First-principles data

Mn₂OS (space group P2₁/m, No. 11) (biaxial ε∥ = -0.8%, (100) plane) was studied in SevenNet-l3i5 (machine-learned potential) (remark: doubtful: it relaxed to a cell whose proportions differ from the given one's by over 8%), where its energy relative to the unstrained cell equals 1.178 meV/atom and its mean in-plane stress, positive in tension equals -1.517 GPa.
Within PET-MAD-S 1.6 (machine-learned potential), W₃Ge₂Si₄ (space group Fmm2, No. 42) (biaxial ε∥ = +0.8%, (010) plane) is found to have an energy relative to the unstrained cell of 2.572 meV/atom and a mean in-plane stress, positive in tension of 3.745 GPa.
HYO₂ (space group Pnma, No. 62) was studied in rSCAN, where its electron effective mass equals 0.51 m_e.
the Mg-Al-Sn compound Mg₆AlSn (space group P6̄m2, No. 187) was studied in r2SCAN meta-GGA, where its density of states within about 0.2 eV of the Fermi level equals 0.335 states/eV per atom.
Within GFN1-xTB (tight binding), LiCuTi4S8 (space group F-43m) (-1% uniaxial strain along [111]) is found to have a volume of 17 Å³/atom.
Experimentally, unstrained GaP (cubic, F-43m) has a density of 4.138 g/cm³ (300 K). gallium phosphide (GaP) (biaxial ε∥ = -1%, (001) plane) was studied in DFT (PBE), where its density equals 4.060 g/cm³, its mean distance to the nearest neighbour equals 2.374 Å, its shortest distance from P to its first shell of neighbours equals 2.374 Å, its longest distance from P to its first shell of neighbours equals 2.374 Å and its strain normal to the (001) plane equals 0.834 %.
the yttrium aluminum nitride YAl₄N₅ (space group I4/mmm, No. 139) was studied in r2SCAN meta-GGA (remark: without LO-TO splitting), where its highest zone-center phonon equals 865 cm-1.
Na₅InSe₂S₂ (space group P2₁, No. 4) was studied in PET-MAD-S 1.6 (machine-learned potential), where its volume equals 25 Å³/atom.
the sodium lithium manganese fluoride NaLiMn₂F₇ (space group Imm2, No. 44) was studied in PBE+U, where its volume equals 14 Å³/atom.
BaLaRu2O6 (space group Fm-3m) was studied in SevenNet-l3i5 (machine-learned potential), where its lowest optical phonon at the zone centre (negative if imaginary) equals -234.3 cm⁻¹.
Experiment gives GaSb (P63mc) a band gap of 0.84 eV (nanostructure, monochromated valence EELS onset). 2H-gallium antimonide was studied in DFT (PBEsol) (remark: doubtful: the gap is so narrow that the bands may be crossed or inverted), where its calculated band gap equals 0.0 eV.
CuInCr4S8 (space group F-43m) was studied in MACE-MPA-0 (machine-learned potential), where its volume equals 19 Å³/atom.
the platinum nickel germanide PtNiGe₂ (space group Pmc2₁, No. 26) (uniaxial [001] strain of -3%) was studied in DFT (PBEsol), where its lattice constant a equals 3.612 Å, its lattice constant b equals 6.030 Å, its lattice constant c equals 5.343 Å, its density equals 11.39 g/cm³, its mean distance to the nearest neighbour equals 2.388 Å and its shortest distance from Ge to its first shell of neighbours equals 2.366 Å.
the potassium sodium gallium arsenide K₂NaGaAs₂ (space group Ibam, No. 72) was studied in PET-MAD-S 1.6+D3(BJ) (machine-learned potential) (remark: without LO-TO splitting), where its highest zone-center phonon equals 236 cm-1.
Within PBE+U, the strontium lanthanum iron oxide SrLaFe₂O₅ (space group Pmc2₁, No. 26) is found to have a volume of 14 Å³/atom.
platinum disulfide (PtS₂) (space group P3̄m1, No. 164) (uniaxial [112̄0] strain of -1.5%) was studied in r2SCAN+rVV10 (remark: doubtful: it relaxed to a cell whose proportions differ from the given one's by over 8%), where its energy relative to the unstrained cell equals 2.111 meV/atom and its uniaxial stress, positive in tension equals -2.397 GPa.
CaZnO2 (space group P3m1) (+1% biaxial strain in the (0001) plane) was studied in PET-OMat-S (machine-learned potential), where its volume equals 12 Å³/atom.
PbCdSSe (space group P4/mmm, No. 123) was studied in DFT (PBEsol), where its lowest optical phonon at the zone centre (negative if imaginary) equals -46.32 cm⁻¹.
Within WC, the sodium lithium sulfide Na₅LiS₆ (space group Amm2, No. 38) (+2.4% biaxial strain parallel to (010), zero out-of-plane strain) is found to have a hole mass (harmonic mean over directions) of 0.981 m_e, an energy relative to the unstrained cell of 5.538 meV/atom and a mean in-plane stress, positive in tension of 1.624 GPa.
the Co-Pd compound Co₃Pd (space group C2/m, No. 12) (+1.5% biaxial strain parallel to (001), zero out-of-plane strain) was studied in optB88-vdW, where its magnetic moment equals 1.4 μB/atom.
Within r2SCAN+D3(BJ), W2MoReS8 (space group P3m1) is found to have a density of states within about 0.4 eV of the Fermi level of 0.296 states/eV per atom.
Within PET-MAD-S 1.6 (machine-learned potential), the strontium zirconium zinc germanide SrZrZn₆Ge₃ (space group P6̄, No. 174) is found to have an elastic constant C44 of 41.35 GPa.
indium (In) (space group R3̄m, No. 166) was studied in DFT (PBEsol) (remark: doubtful), where its density of states within about 0.4 eV of the Fermi level equals 0.453 states/eV per atom and its highest zone-centre vibration of the computed cell equals 142.4 cm⁻¹.
In the lab, unstrained Ru (P63/mmc) shows a volume of 13.57 Å³/atom (diffraction). Within r2SCAN meta-GGA, ruthenium (Ru) (biaxial ε∥ = +0.75%, (101̄0) plane) is found to have a volume of 14 Å³/atom.
Li₆CS (space group P6̄m2, No. 187) (biaxial ε∥ = +3%, (0001) plane) was studied in PET-OMat-S (machine-learned potential), where its energy relative to the unstrained cell equals 7.578 meV/atom and its mean in-plane stress, positive in tension equals 3.096 GPa.
Within WC, MgSiSb2 (space group I-42d) (remark: doubtful: it includes the strain energy of another functional's geometry) is found to have an energy relative to the Pna21 structure of -5.50 meV/atom.
the iron cobalt nickel boride Fe₃CoNi₂B₆ (space group Amm2, No. 38) was studied in DFT (PBE), where its formation energy equals -0.3 eV/atom.
Experimentally, HfNiSn (half-Heusler, F-43m) has a band gap of 0.22 eV (approximate, undoped). hafnium nickel tin half-Heusler (uniaxial [111] strain of -1.5%) was studied in DFT (PBE), where its calculated band gap equals 0.3 eV.
When BP (F-43m) is measured, the smallest direct gap is 4.25 eV (film, photo- and electroreflectance). Within DFT (PBE), zinc-blende boron phosphide (+2.25% biaxial strain parallel to (001), zero out-of-plane strain) is found to have a calculated smallest direct gap of 3.112 eV.
Within PBE+D3(BJ), Ga₃NSe₃ (space group P6̄2m, No. 189) (at 4.5 GPa) is found to have a change in volume of -20.48 %.
Within DFT (PBE), the potassium tin iodide K₂SnI₆ (space group P4/mnc, No. 128) is found to have a formation energy of -1.0 eV/atom.
W2Re2SeTe7 (space group Pm) was studied in optB88-vdW, where its formation energy equals 0.0 eV/atom.